Computed values

[MACE-MPA-0 (machine-learned potential)] Sc2GeC in R3m: bulk modulus B0 = 94 GPa
[LDA] TiNbCN in P21/m: DOS within ~0.2 eV of EF = 0.334 states/eV per atom
[TPSS] FeSi-type AlPt, +2.4% uniaxial deformation along [111]: DOS within ~0.2 eV of EF = 0.214 states/eV per atom, E_strain = 5.145 meV per atom, longitudinal stress in uniaxial tension (+) or compression (−) = 4.621 GPa
[r2SCAN] Pb3Zn2SeTe4 in R3m, on the lattice of Hg3Zn2SeTe4 (remark: without LO-TO splitting): top zone-centre optical mode = 206 cm⁻¹
[HSE06] Li2RbPS4 in I-42m: theoretical energy gap = 3.61 eV
[PBEsol] CoGe2 in I4/mcm: volume = 13.5 Å^3/atom
[PBEsol] Hg3SSe2 in I-4m2: E_f = -0.20 eV atom⁻¹
[r2SCAN] Heusler InAg2Y: dimensionless electron–phonon coupling λel-ph = 0.395, electron mean free path (EMFP) at 300 K = 8.174 nm
[HSE06] CuRh2Si2 in P4/mbm (remark: without LO-TO splitting): top zone-centre optical mode = 491 cm⁻¹
[PBEsol] GaSc2Mg in P4/mmm: E_f = -0.35 eV atom⁻¹
[r2SCAN] KPS3 in Immm: E_f = -0.82 eV atom⁻¹
[MN12-SX] Be2KBO3F2 in R32, -2.25% biaxial strain in (10-10), no Poisson relaxation: theoretical minimum direct band gap = 7.883 eV [expt.: unstrained Be2KBO3F2 (R32): optical gap 8.45 eV (UV absorption edge)]
[MACE-MPA-0 (machine-learned potential)] Zr2CaSO8 in Cmmm: E_f = -2.42 eV atom⁻¹
[HSE06] AlSb in P4_2/mnm (remark: doubtful: it includes the strain energy of another functional's geometry): E_f = -0.21 eV atom⁻¹ [expt.: AlSb (F-43m): formation enthalpy -50.4 kJ/mol (298 K, tabulated standard enthalpy)]
[PBEsol] Sc3NaK2Se6 in Cm: E_f = -1.60 eV atom⁻¹
[HSE06] ordered K0.5Na0.5Mg0.25Zn0.75P in Fmm2: cell parameter a = 8.324 Å, unit-cell parameter b = 8.361 Å, c = 15.11 Å, volumetric mass density = 2.959 g/cm3, average distance from each atom to its closest neighbor = 2.712 Å, minimum first-shell distance around P = 2.478 Å
[LDA] Bi2SnIn2 in C2/m (remark: doubtful): DOS within ~0.2 eV of EF = 0.361 states/eV per atom
[rigid-ion Morse (force field)] SiO2 in Ibam: volume = 12.1 Å^3/atom [expt.: SiO2 (P3221): volume 12.56 Å³/atom (diffraction)]
[r2SCAN] Cu2Al2SeS3 in C2, +1% uniaxial strain along [010]: theoretical minimum direct band gap = 1.992 eV
[PBEsol] TiCoNiAl3 in I4/mmm: E_f = -0.55 eV atom⁻¹
[HSE06] GaIn2N3 in P3m1: theoretical energy gap = 0.97 eV
[r2SCAN] MgHfPtZn in F-43m, at 5 GPa: cell parameter a = 6.389 Å, volumetric mass density = 11.80 g/cm3, average distance from each atom to its closest neighbor = 2.766 Å, minimum first-shell distance around Zn = 2.766 Å, maximum distance from Zn to its first-shell neighbors = 2.766 Å, volume strain εV = -3.411 %
[MS-PBEl] CaCsP in P4/nmm, at 2 GPa: volume = 33.8 Å^3/atom
[PET-OMat-S (machine-learned potential)] ordered In0.8Ga0.2As in I-4: E_f = -0.25 eV atom⁻¹
[PBEsol] SnCsFBr2 in P2_1/m (remark: without LO-TO splitting): top zone-centre optical mode = 422 cm⁻¹
[r2SCAN] Cu3N in Pm-3m, +1.5% uniaxial strain along [111] (remark: without LO-TO splitting): top zone-centre optical mode = 671 cm⁻¹ [expt.: Cu3N (cubic anti-ReO3, Pm-3m): highest zone-centre phonon 629.1 cm⁻¹ (film, FTIR reflectivity and transmissivity)]
[HSE06] CaSiF6 in Fm-3m: Voigt-Reuss-Hill Poisson ratio ν_VRH = 0.313, vL (polycrystal) = 6.569 km/s, polycrystalline shear wave velocity = 3.429 km/s, ΘD (elastic) = 459.0 K
[r2SCAN] WTaN in P31m: DOS within ~0.2 eV of EF = 0.447 states/eV per atom
[r2SCAN+D3(BJ)-ATM] high-temperature hexagonal Al2BaO4 (remark: without LO-TO splitting): top zone-centre optical mode = 977 cm⁻¹
[rVV10] BeC2 in P42/mnm: minimum optical phonon frequency ω_min at the Γ point (imaginary modes negative) = -433.2 cm⁻¹
[PBEsol] Pt8Co in I4/mmm, +1.5% biaxial strain in (001), no Poisson relaxation: DOS within ~0.2 eV of EF = 1.415 states/eV per atom, near-EF spin polarization = -33.97 %, largest on-site spin moment = 2.160 μ_B, E_strain = 11.82 meV per atom, half-trace of the in-plane stress tensor (compression negative) = 8.156 GPa
[PBEsol] Mo3NbHf2 in R-3m (remark: without LO-TO splitting): top zone-centre optical mode = 339 cm⁻¹